Calculated properties

crystal, space group, system, method, calculated bandgap energy [eV], lab value
ST12 Ge, -, -, N12-SX, 1.0, -
Bi3InS6, #160, +3% equibiaxial strain in (0001), N12, 0.8, -
MnP-type WP, Pnma, -2% uniaxial strain along [100], HSE06, 0.0, "unstrained WP (B31, Pnma): band gap = 0 eV (a metal, no gap)"
Al3PAsSb, #156, +2.4% equibiaxial strain in (11-20), HSE06, 0.9, -
ordered MgSe0.25Te0.75, #160, "-2.4% biaxial strain in (0001), no Poisson relaxation", GW (G0W0@r2SCAN), 3.6, -
Mn3ZnC, #221, "+2.4% biaxial strain in (110), no Poisson relaxation", BLYP, 0.0, -
BaZn2Ni, R-3m, -, PBEsol, 0.0, -
Cs2CaI4, #139, +1.6% equibiaxial strain in (001), TASK, 5.3, -
BeCdO2, I-42d, at 3 GPa, HSE06, 3.0, -
InGa3P3Sb, #156, -, PBEsol+D3(BJ), 0.0, -
CaGaAlS4, P4/nbm, on the lattice of SrGaAlS4, CAM-B3LYP, 6.5, -
BaAl2TiO6, #148, -, HSE06, 5.1, -
BaRhGa3, #107, -, optB88-vdW, 0.0, -
SrCu2Te2, #139, "+2.4% strain along the [100] axis, no transverse cell relaxation", MVS, 1.0, -
Mg5SSeTe3, R3m, +0.8% uniaxial strain along [0001], LDA, 1.4, -
CaLaRhPt, #38, using the CaLaRhNi cell parameters, HSE06, 0.0, -
RbCdSbBr3Cl3, #1, +0.8% axial strain in the [100] direction, r2SCAN0+SOC, 4.5, -
SrO3, Aea2, at 10 GPa, DD-PBE0, 6.4, -
ZrSnO4, C2/m, -, LDA, 3.4, -
Ti6In2N, P-3m1, -, HSE12s, 0.0, -
Zn2GaPN4, #82, +1% equibiaxial strain in (001), M06-SX, 4.2, -
AlNbO4, #119, -1% equibiaxial strain in (001), SCAN, 2.1, -
SiC, #187, -, HSE06, 2.6, "SiC (4H polytype, P63mc): band gap = 3.26 eV"
Sr2NiCuSb2, P-6m2, +2.4% biaxial strain in the (0001) plane, WC, 0.0, -